DFT results

With r2SCAN+SOC, we obtain for Y₃As₂Bi in P-3m1 an average DOS within approximately ±0.2 eV of the Fermi level of 0.170 states/eV per atom.
Calculations on the (100) surface of Ta2Ni3 in P4/nmm (7.8 Å film) with HSEsol (remark: doubtful: it includes the strain energy of another functional's geometry) yield a γ_surf of 3.38 J/m2.
With DFT-r2SCAN, we obtain for Y substituting for Gd in GdNi2 in Fd-3m (1 in 8) an average DOS within approximately ±0.4 eV of the Fermi level of 0.605 states/eV per atom, a spin polarization near the Fermi level of 16.23 %, a cell spin magnetic moment of 49.96 Bohr magnetons and a largest single-site spin moment (m_max) of 6.890 Bohr magnetons.
Calculations on Pb substituting for Bi in MgBi2O6 in P42/mnm (25% Pb) with DFT-r2SCAN (remark: doubtful: the run may have ended in a false, metastable or unconverged electronic or spin state) yield a theoretical maximum gap around the Fermi energy of 0.271 eV. As measured, MgBi2O6 (P42/mnm) has an optical gap of 1.8 eV (at an unstated temperature, on a degenerate n-type polycrystal).
Calculations on the (101) surface plane of Co₂CuAl₃ in P4/mmm (slab thickness = 8.1 Å) with MS1 (remark: doubtful: the cells may be in different spin or electronic states, so their differences needn't come from the stated change) yield an average DOS within approximately ±0.2 eV of the Fermi level of 0.328 states/eV per atom.
With DFT (LDA), we obtain for manganese disulphide in P-3m1 a volume of 15.0 Å^3/atom. As measured, MnS2 (Pa-3) has a volume of 18.76 Å³/atom (diffraction).
Calculations on a neutral missing Se atom (next to 3 W) in W₃MoSe₆Te₂ in Imm2 (24-site supercell, all Δμ = 0 relative to the elemental phases) with rVV10 yield a formation energy E_f of 2.83 eV.
With DFT (LDA), we obtain for substitutional Tl on the Pb site (3-fold site) in trilead tetraoxide in P4₂/mbc (1 of 12 replaced) a cell spin magnetic moment of 0.999 Bohr magnetons and a largest single-site spin moment (m_max) of 0.229 Bohr magnetons.
With HSEsol, we obtain for Al substituting for Hf in 1T-HfTe2 in P-3m1 (1 in 9) an average DOS within approximately ±0.4 eV of the Fermi level of 0.162 states/eV per atom.
Calculations on the (100) surface plane of sodium monouranate in Pbam (slab thickness = 5.7 Å) with DFT-r2SCAN yield a CBM depth below vacuum of 3.42 eV.
Calculations on the (110) surface plane of Pd₂NiAu in P4/mmm (slab thickness = 3.9 Å) with HSE12 (remark: doubtful: the cells may be in different spin or electronic states, so their differences needn't come from the stated change) yield a workfunction of 5.08 eV.
With DFT-r2SCAN, we obtain for Pu₂SOF₂ in P-4m2 a largest single-site spin moment (m_max) of 5.028 Bohr magnetons.
Calculations on Ru₄IrPtNi₂Al₈ in Fmm2 with PET-OMat-S (machine-learned potential) yield a volume of 13.3 Å^3/atom.
With DFT-PBEsol, we obtain for the (110) surface plane of K₃NbO₂S₂ in Fmm2 (slab thickness = 17.2 Å) a CBM depth below vacuum of 2.55 eV.
Calculations on Pd₈SbSe₂ in C2/m with DFT-r2SCAN yield a formation energy from the elements of -0.27 eV atom⁻¹.
With DFT-PBEsol, we obtain for the (100) surface plane of V₂Pd in P4/nmm (slab thickness = 5.9 Å) a workfunction of 4.00 eV.
Calculations on CoSi4 in I4/mmm with AM05 yield an average DOS within approximately ±0.4 eV of the Fermi level of 0.278 states/eV per atom.
With RS-DDH, we obtain for a neutral missing Zn atom (site 2 of 3) in Mg₃Cd₂Zn₃O₈ in Cm (32-site supercell) a theoretical maximum gap around the Fermi energy of 1.551 eV, a theoretical energy of the lowest unoccupied state relative to the highest occupied state of 0.866 eV, a cell spin magnetic moment of 2 Bohr magnetons and a largest single-site spin moment (m_max) of 0.476 Bohr magnetons.
With DFT-PBEsol, we obtain for the (010) surface plane of InAl₃P₂As₂ in Cm (slab thickness = 6.0 Å) a γ_surf of 0.87 J/m2.
Calculations on Sn substituting for Al in Rh6Al2B in Fm-3m (1 in 8) with DFT-r2SCAN (remark: doubtful) yield a ΔE_sub of 0.59 eV.
Calculations on the (101) surface plane of Sc₂HfRu₃ in P4/mmm (slab thickness = 9.1 Å) with DFT-HSE06 yield a theoretical energy gap of 0.00 eV.
Calculations on substitutional Sb on the Cd site in Mg₂CdZn₂O₅ in I-4m2 (1 of 5 replaced) with DFT-r2SCAN yield a unit cell dimension a of 3.300 Å, a c-axis lattice parameter of 23.33 Å, an avg. dopant–NN distance (4 neighbors) of 2.129 Å and a relative change in volume per atom of 0.746 %.
With DFT-HSE06, we obtain for a neutral Cl antisite on the I site in NaCuClI in P3m1 (36-site supercell, all Δμ = 0 relative to the elemental phases) (remark: doubtful: it includes the strain energy of another functional's geometry) a formation energy E_f of -0.50 eV.
With DFT (LDA), we obtain for substitutional As on the C site (4-fold site) in GeSi₃C₃Sn in Amm2 (1 of 12 replaced) (remark: doubtful: it includes the strain energy of another functional's geometry) a ΔE_sub of 1.18 eV.